crystal & space group & system & functional & result & experiment \\
\hline
Hf$_2$SSe$_2$Te & P3m1 & - & rVV10 & volume 26.6 Å³/atom & - \\
InSnBr3 & C2/m & - & DFT-PBEsol & volume 34.1 Å³/atom & - \\
bismuth antimonate & Cm & - & DFT-r2SCAN & hole mass (harmonic mean over directions) 1.238 m_e & - \\
gadolinium pyrosilicate & C2/m & +0.75% biaxial strain in the (100) plane & mTASK & magnetic moment 1.27 μB/atom & - \\
barium metaniobate & C2/m & -1.6% uniaxial strain along [001] & DFT-PBEsol & calculated smallest direct gap 3.504 eV & unstrained BaNb2O6 (C2221): band gap 3.77 eV (powder, diffuse reflectance) \\
Ni5Tl & Cmmm & - & PBEsol+DMFT & largest lasting moment of a d shell in the paramagnet 0.261 μB; largest instantaneous moment of a d shell 1.023 μB; mass enhancement of the quasiparticles 2.125 & - \\
AsTeCl & C2/m & - & rVV10 & lattice constant a 13.83 Å; lattice constant b 3.969 Å; lattice constant c 6.801 Å; density 4.688 g/cm³; mean distance to the nearest neighbour 2.786 Å; mean distance from Te to its 3 nearest neighbours 2.796 Å & - \\
Sn$_3$RhLa & I4mm & - & r2SCAN+rVV10+SOC & density of states within about 0.2 eV of the Fermi level 0.334 states/eV per atom & - \\
BaAu2SiTe3Se & P1 & - & HSEsol & calculated smallest direct gap 1.092 eV & - \\
Li2LuO6Br & R-3 & at 8 GPa & HSEsol & calculated band gap 3.54 eV & - \\
Ba2IrZnN & P4/mmm & +2% uniaxial strain along [110] & AM05 & volume 24.7 Å³/atom & - \\
WOF3 & Cmcm & +2.4% biaxial strain in the (100) plane, other dimensions held & DFT (LDA) & density of states within about 0.2 eV of the Fermi level 0.875 states/eV per atom & - \\